Simulation summary

[r2SCAN+rVV10] Li2RbAsSe4 (I-42m, #121): volume = 26 Å³ per atom
[r²SCAN] Ti2Se3 (C2/m, #12): volume = 21 Å³ per atom
[r²SCAN] hexagonal ReB2: volume = 9 Å³ per atom [experiment: volume = 9.08 Å³/atom (diffraction)]
[r²SCAN] SrCaPdSi3 (Fmmm): volume = 22 Å³ per atom
[r²SCAN] Zn2AgMg4Sr (R-3m, #166): volume = 23 Å³ per atom
[r²SCAN] ZrTaSi (Pnma): volume = 18 Å³ per atom
[r2SCAN+rVV10] TiBi2Tl3Te6 (C2/m, #12): volume = 33 Å³ per atom
[r2SCAN+rVV10] Pb3TeSe2 (C2/c, #15): volume = 31 Å³ per atom
[r²SCAN] Ni2LaPN (Cmcm, #63): volume = 14 Å³ per atom
[r²SCAN] BaAuSi (P-6m2): volume = 27 Å³ per atom
[r²SCAN] GaCr2C (R3m, #160): volume = 11 Å³ per atom
[r²SCAN] Cu4Sc3Ge2 (P-62m, #189): volume = 16 Å³ per atom